{"formula": "scheelite-type HfGeO4", "case": "As_Ge defect, 25% As", "xc": "DFT (PBEsol)", "theoretical largest gap near EF [eV]": 2.067, "theoretical gap between the highest occupied and lowest unoccupied levels [eV]": 0.117}
{"formula": "pyrite-type MgO2", "case": "Pt_Mg defect, 25% Pt", "xc": "r2SCAN meta-GGA", "remark": "doubtful", "theoretical largest gap near EF [eV]": 1.698, "experimental value": "MgO2 (Pa-3): optical gap 4.41 eV (nanostructure, UV-Vis absorption)"}
{"formula": "TlHfSe2Cl", "sg": "#11", "case": "P_Se defect (3-fold site), 1 in 16", "xc": "r2SCAN meta-GGA", "theoretical largest gap near EF [eV]": 1.198, "theoretical gap between the highest occupied and lowest unoccupied levels [eV]": 0.000}
{"formula": "Sb2Se", "sg": "#164", "case": "neutral Se_i defect, 36-atom cell", "xc": "r2SCAN0", "theoretical largest gap near EF [eV]": 0.278, "theoretical gap between the highest occupied and lowest unoccupied levels [eV]": 0.278}
{"formula": "SnGe2Si9", "sg": "#8", "case": "Ga_Sn defect, 1 in 4", "xc": "HSE06 hybrid DFT", "remark": "doubtful: the k-mesh, or the interpolation on it, may be too coarse", "theoretical largest gap near EF [eV]": 0.675}
{"formula": "Ag2HgO4", "sg": "#88", "case": "neutral V_O defect, 28-atom cell", "xc": "PBE0", "theoretical largest gap near EF [eV]": 1.274, "theoretical gap between the highest occupied and lowest unoccupied levels [eV]": 1.274}
{"formula": "Cd2ZnS2Te", "sg": "#156", "xc": "HSE06 hybrid DFT", "theoretical largest gap near EF [eV]": 1.263, "theoretical gap between the highest occupied and lowest unoccupied levels [eV]": 1.263}
{"formula": "ScOF", "sg": "P41212", "xc": "DD-r2SCANH", "theoretical largest gap near EF [eV]": 7.743, "theoretical gap between the highest occupied and lowest unoccupied levels [eV]": 7.743}
{"formula": "BaCaGeS4", "sg": "#11", "xc": "HSE06 hybrid DFT", "theoretical largest gap near EF [eV]": 3.463, "theoretical gap between the highest occupied and lowest unoccupied levels [eV]": 3.463}
{"formula": "Y2ScN3", "sg": "#36", "case": "Cd_Sc defect, 25% Cd", "xc": "DD-RSH-CAM", "remark": "doubtful: the moment doesn't fit the electron count, so bands are partly filled on this k-mesh", "theoretical largest gap near EF [eV]": 1.921, "theoretical gap between the highest occupied and lowest unoccupied levels [eV]": 0.000, "net spin magnetization integrated over the cell [Bohr magnetons]": 0.750, "highest spin moment of any atom [Bohr magnetons]": 0.184}
{"formula": "SrGa2O4", "sg": "#40", "xc": "HSE06 hybrid DFT", "theoretical largest gap near EF [eV]": 4.531, "theoretical gap between the highest occupied and lowest unoccupied levels [eV]": 4.531, "experimental value": "SrGa2O4 (phase not stated): optical gap 4.7 eV (optical absorption)"}
{"formula": "Pb3Sn2S3Te2", "sg": "#8", "case": "neutral V_Sn defect (next to 4 S and 2 Te), 30-atom cell", "xc": "B1WC", "remark": "doubtful", "theoretical largest gap near EF [eV]": 0.789}